Formula & Symmetry & Case & Method & Result & experiment \\
\hline
MnFeCo3Pd3 & #99 & biaxially strained by -0.8% in the (001) plane & DFT-PBE & lattice constant a 3.826 Å; lattice constant c 7.216 Å; density 9.539 g/cm³; mean distance to the nearest neighbour 2.532 Å; shortest distance from Mn to its first shell of neighbours 2.639 Å; longest distance from Mn to its first shell of neighbours 2.812 Å & - \\
ScP2S4I & #123 & at p = 6 GPa & DFT-r2SCAN & lattice constant a 4.378 Å; lattice constant c 9.299 Å; density 3.374 g/cm³; mean distance to the nearest neighbour 2.344 Å; shortest distance from S to its first shell of neighbours 2.247 Å; longest distance from S to its first shell of neighbours 2.247 Å & - \\
InGa2N3 & Cmc21 & -1.5% uniaxial strain along [100] & DFT-PBEsol & lattice constant a 3.230 Å; lattice constant b 17.27 Å; lattice constant c 5.379 Å; density 6.560 g/cm³; mean distance to the nearest neighbour 1.972 Å; shortest distance from Ga to its first shell of neighbours 1.930 Å & - \\
Mg4SnZnO6 & P2/m & at 6 GPa & DFT-PBEsol & lattice constant a 5.273 Å; lattice constant b 3.017 Å; lattice constant c 7.675 Å; density 5.131 g/cm³; mean distance to the nearest neighbour 2.100 Å; shortest distance from O to its first shell of neighbours 2.019 Å & - \\
Co4GeSi3 & R3 & - & DFT-PBEsol & lattice constant a 6.256 Å; lattice constant c 7.712 Å; density 7.483 g/cm³; mean distance to the nearest neighbour 2.313 Å; shortest distance from Si to its first shell of neighbours 2.302 Å; longest distance from Si to its first shell of neighbours 2.766 Å & - \\
zincblende aluminum antimonide & - & under uniaxial strain of +0.5% in the [111] direction & DFT-PBEsol & lattice constant a 6.174 Å; density 4.198 g/cm³; mean distance to the nearest neighbour 2.672 Å; shortest distance from Sb to its first shell of neighbours 2.672 Å; longest distance from Sb to its first shell of neighbours 2.678 Å; mean transverse strain -0.110 % & unstrained AlSb (F-43m): density = 4218 kg/m³, or 4.218 g/cm³ (298 K); unstrained AlSb (zincblende, F-43m): a = 6.142 Å (298 K) \\
BaSrHfTiO6 & #25 & - & DFT-PBEsol & lattice constant a 5.672 Å; lattice constant b 5.677 Å; lattice constant c 4.111 Å; density 6.866 g/cm³; mean distance to the nearest neighbour 2.105 Å & - \\
SiGe5N8 & Pm & -1.5% biaxial strain in the (001) plane & DFT-r2SCAN & lattice constant a 7.846 Å; lattice constant b 3.006 Å; lattice constant c 8.020 Å; density 5.062 g/cm³; mean distance to the nearest neighbour 1.794 Å; shortest distance from N to its first shell of neighbours 1.733 Å & - \\
Sr4Cr6WO16 & #5 & - & PBE+U & lattice constant a 13.59 Å; lattice constant b 10.36 Å; lattice constant c 9.627 Å; β of the conventional cell 134.7 ° & - \\
Al3P2As & #119 & - & DFT-PBEsol & lattice constant a 3.917 Å; lattice constant c 16.62 Å; density 2.837 g/cm³; mean distance to the nearest neighbour 2.389 Å & - \\
Pb2HfGeN4 & #8 & - & DFT-PBE & lattice constant a 9.763 Å; lattice constant b 6.002 Å; lattice constant c 5.463 Å; density 8.920 g/cm³; mean distance to the nearest neighbour 2.026 Å; β of the conventional cell 122.9 ° & - \\
ordered PtGe0.5Si0.5 & #26 & - & DFT-r2SCAN & lattice constant a 3.661 Å; lattice constant b 6.052 Å; lattice constant c 5.703 Å; density 12.90 g/cm³; mean distance to the nearest neighbour 2.432 Å; shortest distance from Pt to its first shell of neighbours 2.391 Å & - \\
Ni3Cu3Sn2 & #38 & - & DFT-PBEsol & lattice constant a 4.246 Å; lattice constant b 5.354 Å; lattice constant c 9.192 Å; density 9.603 g/cm³; mean distance to the nearest neighbour 2.542 Å; shortest distance from Cu to its first shell of neighbours 2.472 Å & - \\
ordered HfGa0.5Al0.5 & #65 & biaxially strained by +2% in the (010) plane & DFT-PBE & lattice constant a 6.129 Å; lattice constant b 8.056 Å; lattice constant c 3.074 Å; density 9.927 g/cm³; mean distance to the nearest neighbour 2.961 Å; shortest distance from Ga to its first shell of neighbours 2.961 Å & - \\
ordered Sn0.5Ge0.5 & #119 & - & DFT-PBE & lattice constant a 5.555 Å; lattice constant c 3.081 Å; density 6.686 g/cm³; mean distance to the nearest neighbour 2.882 Å; shortest distance from Ge to its first shell of neighbours 2.882 Å; longest distance from Ge to its first shell of neighbours 3.081 Å & - \\
TaW2Mo & #10 & under uniaxial strain of +2% in the [010] direction & DFT-PBEsol & lattice constant a 2.738 Å; lattice constant b 4.577 Å; lattice constant c 5.224 Å; density 16.63 g/cm³; mean distance to the nearest neighbour 2.718 Å; shortest distance from Mo to its first shell of neighbours 2.720 Å & - \\
Cs2TiCl4Br2 & #44 & - & DFT-PBEsol & lattice constant a 7.316 Å; lattice constant b 10.41 Å; lattice constant c 7.280 Å; density 3.684 g/cm³; mean distance to the nearest neighbour 2.666 Å & - \\
wolframite InTaO4 & P2/c & - & DFT-PBEsol & lattice constant a 4.840 Å; lattice constant b 5.808 Å; lattice constant c 5.169 Å; density 8.223 g/cm³; mean distance to the nearest neighbour 1.967 Å; β of the conventional cell 91.27 ° & a = 4.829, b = 5.779, c = 5.159 Å (powder XRD, on the paper's own axes) \\
Sr2Cr2In & #15 & - & DFT-PBE & lattice constant a 10.28 Å; lattice constant b 6.353 Å; lattice constant c 9.167 Å; β of the conventional cell 101.6 ° & - \\
CrMnTe2 & #58 & - & DFT (LDA) & lattice constant a 5.904 Å; lattice constant b 6.667 Å; lattice constant c 3.846 Å; density 7.945 g/cm³; mean distance to the nearest neighbour 2.665 Å; shortest distance from Te to its first shell of neighbours 2.665 Å & - \\
W4S5Se3 & Cm & +1% biaxial strain in the (100) plane & PBE+D3(BJ) & lattice constant a 25.31 Å; lattice constant b 3.232 Å; lattice constant c 5.596 Å; density 8.426 g/cm³; mean distance to the nearest neighbour 2.446 Å; shortest distance from W to its first shell of neighbours 2.413 Å & - \\
CaNiP2O7 & P-1 & - & PBE+U & lattice constant a 6.469 Å; lattice constant b 6.562 Å; lattice constant c 6.711 Å & a = 6.433, b = 6.536, c = 6.515 Å (diffraction, on the paper's own axes) \\
ordered HgS0.5Se0.5 & #156 & - & DFT-PBEsol & lattice constant a 4.252 Å; lattice constant c 6.963 Å; density 7.803 g/cm³; mean distance to the nearest neighbour 2.579 Å & - \\
Co3NiSi8 & C2/m & -1% uniaxial strain along [100] & DFT-PBE & lattice constant a 12.48 Å; lattice constant b 3.800 Å; lattice constant c 6.592 Å; density 4.960 g/cm³; mean distance to the nearest neighbour 2.307 Å; shortest distance from Si to its first shell of neighbours 2.295 Å & - \\
K3Ag2MnF9 & #123 & - & PBE+U & lattice constant a 4.325 Å; lattice constant c 13.23 Å & - \\
Hf3ZrN4 & Cmmm & +1.5% uniaxial strain along [001] & DFT-PBE & lattice constant a 6.394 Å; lattice constant b 9.089 Å; lattice constant c 3.265 Å; density 11.95 g/cm³; mean distance to the nearest neighbour 2.259 Å; shortest distance from Zr to its first shell of neighbours 2.305 Å & - \\
Ba4CoMoO8 & #65 & - & PBE+U & lattice constant a 5.808 Å; lattice constant b 13.31 Å; lattice constant c 5.813 Å & - \\
Ag3In3Bi2 & #6 & at p = 1.5 GPa & DFT-r2SCAN & lattice constant a 5.727 Å; lattice constant b 4.585 Å; lattice constant c 7.380 Å; density 9.403 g/cm³; mean distance to the nearest neighbour 2.888 Å; shortest distance from Ag to its first shell of neighbours 2.816 Å & - \\
MoW3S6Se2 & #8 & - & PBE+D3(BJ) & lattice constant a 25.17 Å; lattice constant b 3.183 Å; lattice constant c 5.513 Å; density 7.689 g/cm³; mean distance to the nearest neighbour 2.426 Å; β of the conventional cell 102.6 ° & - \\
Co6ZrSiGe5 & #183 & biaxially strained by -3% in the (0001) plane & DFT-PBEsol & lattice constant a 4.815 Å; lattice constant c 7.798 Å; density 8.867 g/cm³; mean distance to the nearest neighbour 2.423 Å; shortest distance from Ge to its first shell of neighbours 2.386 Å; longest distance from Ge to its first shell of neighbours 2.679 Å & - \\
In4Ga2P3As3 & #8 & under uniaxial strain of -1% in the [001] direction & DFT-r2SCAN & lattice constant a 13.75 Å; lattice constant b 4.145 Å; lattice constant c 11.62 Å; density 5.070 g/cm³; mean distance to the nearest neighbour 2.458 Å; shortest distance from P to its first shell of neighbours 2.361 Å & - \\
VAsBr & P3m1 & - & PBE+D3(BJ) & lattice constant a 3.333 Å; lattice constant c 6.043 Å; density 5.877 g/cm³; mean distance to the nearest neighbour 2.501 Å; shortest distance from As to its first shell of neighbours 2.477 Å; longest distance from As to its first shell of neighbours 2.477 Å & - \\